{"compound": "B56Mg8O", "space_group": "Pmm2", "system": "treated as non-magnetic", "method": "r2SCAN meta-GGA", "calculated bandgap energy [eV]": 1.29}
{"compound": "rhodium silicide Rh5Si3", "space_group": "Pbam", "method": "DFT (PBEsol)", "bulk elastic modulus [GPa]": 228}
{"compound": "Pt6ZnIn intermetallic", "space_group": "P4/mmm", "method": "r2SCAN meta-GGA", "net magnetic moment μ [Bohr magnetons per atom]": 0.00}
{"compound": "pseudobrookite-type CoO5Ti2", "system": "(023) face", "method": "r2SCAN+U", "adsorption energy for H2O bound to a cationic metal or metalloid centre [eV]": -0.78, "adsorption energy for NH3 bound to a cationic metal or metalloid centre [eV]": -0.97, "adsorption energy difference (H2O minus NH3) at a metal or metalloid cation site [eV]": 0.19}
{"compound": "Ge3SeTh4", "space_group": "I4/mmm", "method": "r2SCAN+rVV10", "net magnetic moment μ [Bohr magnetons per atom]": 0.00}
{"compound": "Cd4O14Te4", "space_group": "P-1", "method": "the study of doping limits (r2SCAN, against HSE06's band edges)", "E_pin(p-type) − E_VBM [eV]": 1.75}
{"compound": "CaTa2O6", "space_group": "Pm-3", "system": "(201) surface", "method": "r2SCAN meta-GGA", "specific surface energy [J/m^2]": 1.39}
{"compound": "Pd7Au4Hg", "space_group": "P-1", "method": "r2SCAN meta-GGA", "bulk elastic modulus [GPa]": 165}
{"compound": "Mo", "space_group": "Im-3m", "method": "DFT-LDA", "cell volume per atom [Å3/atom]": 15.1, "experimental value": "volume = 15.57 Å³/atom (diffraction)"}
{"compound": "In2Si2O7", "space_group": "C2/m", "method": "HSE06 hybrid DFT", "calculated smallest valence-to-conduction band separation at the same k-point [eV]": 4.85}
{"compound": "terbium erbium silicide Tb2Er3Si4", "space_group": "P21/c", "method": "r2SCAN meta-GGA", "enthalpy of formation [eV atom⁻¹]": -0.85}
{"compound": "MnFe2Sn3 intermetallic", "space_group": "Cmmm", "system": "Li in an interstitial position (Li_{i})", "method": "r2SCAN meta-GGA", "E_b of one added Li atom [eV]": 0.42, "single-Li insertion potential [V]": 0.42, "effective volume of one added lithium atom [Å3]": 5.9, "Δμ_tot of the cell upon incorporation of a single Li atom [Bohr magnetons]": 2.03}